First-principles data

When InRu₂Y₃ (P4/mmm) (-1% biaxial strain parallel to (110)) is calculated with HSE06 (remark: without LO-TO splitting), the top zone-centre optical mode is 224 1/cm.
We ran SevenNet-0 (machine-learned potential) on V3Mo5 (P4/mmm) (-1.5% biaxial strain in the (001) plane) and found that its mean atomic volume is 14.8 A^3/atom.
We ran HSE06 on Ti2V2CN3 (Imm2) and found that its electronic DOS in a window of about ±0.2 eV centered on the Fermi energy is 0.426 states/eV per atom.
We ran PET-OMat-S+D3(BJ) (machine-learned potential) on sulvanite-type NbCu₃S₄ and found that its κl,avg (300 K) is 6.606 W/(m K) and its average κL at 300 K (isotopically pure) is 6.683 W/(m K). As measured, it has a thermal conductivity of 2.71 W/(m K) (polycrystal, 323 K, laser flash).
When SnCeMg (I4/mmm) is calculated with WC, the ΔHf is -0.48 eV atom⁻¹.
When BaPtCdSn2 (Imm2) is calculated with optB88-vdW, the electronic DOS in a window of about ±0.2 eV centered on the Fermi energy is 0.472 states/eV per atom.
When WNb₂C₂ (R3m) is calculated with HSE06, the electronic DOS in a window of about ±0.2 eV centered on the Fermi energy is 0.427 states/eV per atom.
We ran MS2 on Sr2Zn2GeSn (P-6m2) and found that its electronic DOS in a window of about ±0.2 eV centered on the Fermi energy is 0.287 states/eV per atom.
We ran DD-RSH-CAM on Sr₂H₃Br (P3̄m1) (at the lattice parameters of Ba₂H₃Br) and found that its computed Eg^dir is 3.834 eV.
We ran HISS on Sr2NiAuP2 (P-6m2) and found that its electronic DOS in a window of about ±0.2 eV centered on the Fermi energy is 0.175 states/eV per atom, its VRH shear modulus G is 22.58 GPa, its isotropic Young's modulus in the Voigt–Reuss–Hill (VRH) scheme is 61.81 GPa, its stiffness matrix element C11 is 125.2 GPa, its stiffness matrix element C12 is 108.1 GPa and its stiffness matrix element C13 is 36.70 GPa.
When AuAgSb4 (P2/m) is calculated with r²SCAN, the lowest ω_opt(Γ) (< 0 if imaginary) is 58.33 1/cm.
We ran HSE06 on VRbF₆ (R3̄m) and found that its mean atomic volume is 16.6 A^3/atom.
When NaTiFeBiO6 (R3) is calculated with SevenNet-0 (machine-learned potential), the stiffness matrix element C44 is 32.30 GPa, the highest phonon frequency at q = 0 for the cell used in the calculation is 643.4 1/cm, the Poisson's ratio (Hill) is 0.310, the longitudinal sound velocity vl (polycrystalline) is 4.958 km s⁻¹, the transverse acoustic velocity vT in polycrystalline form is 2.603 km s⁻¹ and the θD^el is 376.5 K.
We ran HSE06 on ZnPd₂MgLa (I4̄m2) (at the lattice parameters of SrMgPd₂Zn) and found that its electronic DOS in a window of about ±0.2 eV centered on the Fermi energy is 0.424 states/eV per atom.
We ran PBEsol on Al₂ScSi (Cmcm) and found that its bulk modulus K is 95 GPa.
When Mg3Hf2 (R-3m) is calculated with PBEsol, the lowest ω_opt(Γ) (< 0 if imaginary) is 61.36 1/cm.
We ran r²SCAN on CaSrO₂ (Pnma) and found that its computed VBM–CBM gap is 3.69 eV.
When alpha-cristobalite GeO₂ (-0.5% biaxial strain parallel to (100)) is calculated with PBEsol, the mean atomic volume is 14.7 A^3/atom. Experimentally, unstrained GeO2 (P42/mnm) has a volume of 9.21 Å³/atom (diffraction).
When Zn₂SiO₄ (I4̄2m) is calculated with AM05, the computed VBM–CBM gap is 2.89 eV. Experimentally, Zn2SiO4 (willemite, R-3) has a band gap of 5.4 eV.
When Sn₂GeSi₅ (Cmm2) is calculated with LDA (remark: without LO-TO splitting), the top zone-centre optical mode is 461 1/cm.
When MnCd₂I₅Cl (Cm) is calculated with DSH, the maximum local spin moment is 4.693 μB.
We ran PBEsol on CdAg₂GeS₃Se (Cm) (remark: doubtful: the gap is so narrow that the bands may be inverted) and found that its conduction-band effective mass is 0.06 m0.
When hcp Li (P63/mmc) is calculated with PBEsol, the electronic DOS in a window of about ±0.2 eV centered on the Fermi energy is 0.491 states/eV per atom, the ⟨vF⟩ is 7.623 10⁵ m/s, the VRH shear modulus G is 4.73 GPa, the isotropic Young's modulus in the Voigt–Reuss–Hill (VRH) scheme is 12.72 GPa, the stiffness matrix element C11 is 21.19 GPa and the stiffness matrix element C12 is 15.50 GPa. Experimentally, Li (Im-3m) has a shear modulus of 4 GPa (298 K, Hill average of elastic constants measured by nanoindentation). Experimentally, Li (phase not stated) has a Young's modulus of 11.47 GPa (83 K).
We ran r²SCAN on GaBNP (P3m1) (-1.5% biaxial strain in the (10-10) plane) and found that its mean atomic volume is 11.5 A^3/atom.
When ZnAg₂Au (I4/mmm) (at the lattice parameters of AuCu₂Zn) is calculated with PBEsol, the resistivity ρ at 300 K is 2.8 uOhm cm.
We ran DD-RSH-CAM on ZnCdMg₂Te₄ (Amm2) and found that its computed VBM–CBM gap is 2.73 eV.
We ran PBEsol on GeSn5C2 (P3m1) and found that its mean atomic volume is 22.1 A^3/atom.
When TaCa₂KO₅ (Immm) is calculated with HSE06, the conduction-band effective mass is 1.13 m0.
When ilmenite-type ZnSiO3 (R-3) (-2.25% uniaxial strain along [1-100]) is calculated with MACE-MPA-0 (machine-learned potential), the strain energy is 4.196 meV per atom and the axial stress under uniaxial loading (tensile positive) is -6.295 GPa.
When AlMnSi (Pnma) is calculated with HLE16 (remark: doubtful), the hole conductivity effective mass (directional harmonic mean) is 1.498 m0.
We ran MACE-MPA-0 (machine-learned potential) on NbB₃ (R3̄m) and found that its mean atomic volume is 9.9 A^3/atom.
When Al₄Zr₅Hf₃ (Cm) is calculated with PET-OMat-S (machine-learned potential), the transverse acoustic velocity vT in polycrystalline form is 2.475 km s⁻¹ and the θD^el is 298.5 K.